When rhombohedral ThOHCl (R3̄m, no. 166) is calculated with r2SCAN+D3(BJ), the volume is 16.8 Å³/atom.

When MgHgTe2 (P3m1) is calculated with r2SCAN, the volume is 34.7 Å³/atom.

When monoclinic PbIn₂HgBr₄ (C2/m, no. 12) is calculated with PBEsol+D3(BJ) (remark: doubtful: it relaxed to a cell whose proportions differ from the given one's by over 8%), the volume is 29.2 Å³/atom.

We ran OFR2 on tetragonal Lu₂GeTe (I4̄2d, no. 122) and found that its volume is 34.5 Å³/atom.

We ran r2SCAN on tetragonal Al₂Ru₃Mo (P4/mmm, no. 123) and found that its volume is 13.8 Å³/atom.

When orthorhombic SnCa₆GeO₂ (Pmma, no. 51) is calculated with HSE06, the volume is 21.8 Å³/atom.

We ran PET-OMat-S (machine-learned potential) on orthorhombic Ga₅Co₂La (Immm, no. 71) and found that its volume is 17.3 Å³/atom.

When Ba4Mg4Al3Ga (I4mm) is calculated with r2SCAN, the volume is 32.0 Å³/atom.

We ran SevenNet-0 (machine-learned potential) on LiBaSb (P4/nmm) and found that its volume is 31.1 Å³/atom. As measured, LiBaSb (P63/mmc) has a volume of 31.22 Å³/atom (293 K, diffraction).

We ran SCAN on tetragonal Fe₂SiGe (P4/mmm, no. 123) and found that its volume is 10.8 Å³/atom.

When tetragonal GeSiO₄ (I4₁md, no. 109) is calculated with MACE-MPA-0 (machine-learned potential), the volume is 8.9 Å³/atom.

We ran PET-OMat-S (machine-learned potential) on MAX-phase InZr₂N and found that its volume is 17.7 Å³/atom.

When orthorhombic Al₂S₃ (Cmc2₁, no. 36) is calculated with optB88-vdW, the volume is 19.8 Å³/atom.

When hexagonal W₆P₅N (P6̄2m, no. 189) is calculated with r2SCAN, the volume is 13.8 Å³/atom.

When monoclinic CrCu₂Na₂Te₄ (C2/m, no. 12) is calculated with MACE-MPA-0 (machine-learned potential), the volume is 25.0 Å³/atom.

When Sc6RuGa2 (P-62m) is calculated with r2SCAN, the volume is 20.7 Å³/atom.

We ran r2SCAN+D3(BJ) on MgBe2Hg9S6Te6 (Cm) and found that its volume is 27.6 Å³/atom.

When SrTe (P63/mmc) is calculated with N12, the volume is 37.0 Å³/atom.

When ScCuSnS3 (Cmc21) is calculated with HSE06, the volume is 20.5 Å³/atom.

When L12 GaFe₃ is calculated with PBEsol, the volume is 11.8 Å³/atom. Experimentally, it has a volume of 12.45 Å³/atom (diffraction).

When MgNi3PdAg4 (Imm2) is calculated with r2SCAN, the volume is 14.7 Å³/atom.

We ran r2SCAN on orthorhombic GaAlCu₂O₄ (Imm2, no. 44) and found that its volume is 10.4 Å³/atom.

When tetragonal PbZrO₄ (I4₁md, no. 109) is calculated with PBEsol, the volume is 13.5 Å³/atom.

When rhombohedral HfZnO₃ (R3c, no. 161) is calculated with MACE-MPA-0 (machine-learned potential) (remark: doubtful), the volume is 12.1 Å³/atom.

When cubic BaZrO3 (Pm-3m) is calculated with MACE-MPA-0 (machine-learned potential), the volume is 15.4 Å³/atom. In the lab, it shows a volume of 14.73 Å³/atom (diffraction).

We ran PBEsol on monoclinic BiAu₆In₃Sb₂ (Cm, no. 8) and found that its volume is 23.0 Å³/atom.

We ran r2SCAN on cubic IrFeTa₆ (Pm3̄, no. 200) and found that its volume is 16.6 Å³/atom.

We ran r2SCAN on AlGa5PAs2Sb3 (Cm) and found that its volume is 25.3 Å³/atom.

We ran PBEsol on monoclinic Bi₂ScAgLi₂ (Cm, no. 8) and found that its volume is 21.1 Å³/atom.

When trigonal CuIr₄RuW₂ (P3m1, no. 156) is calculated with MACE-MPA-0 (machine-learned potential), the volume is 14.5 Å³/atom.

We ran SevenNet-l3i5 (machine-learned potential) on rhombohedral Ga₈Pd₆Mg (R3̄, no. 148) and found that its volume is 17.1 Å³/atom.

We ran PET-OMAD-S (machine-learned potential) on HfZrTa2W4C8 (P-1) and found that its volume is 10.9 Å³/atom.